[DFT (PBE)] NbN (Fm-3m) (remark: without LO-TO splitting): highest zone-center phonon = 376 cm⁻¹
[DFT (PBE)] Nb5Cu4Si4 (I4/m), biaxially strained by -0.5% in the (001) plane: lattice constant a = 10.18 Å, lattice constant c = 3.628 Å, density = 7.337 g/cm³, mean distance to the nearest neighbour = 2.445 Å, shortest distance from Si to its first shell of neighbours = 2.340 Å, longest distance from Si to its first shell of neighbours = 2.772 Å; vs lab value: unstrained Nb5Cu4Si4 (I4/m): a = 10.191, c = 3.6 Å (diffraction)
[MS2] SbTe3 (R3m): computed band gap = 0.00 eV
[DFT-LDA] matlockite PbFCl, biaxially strained by -2.25% in the (001) plane (remark: without LO-TO splitting): highest zone-center phonon = 311 cm⁻¹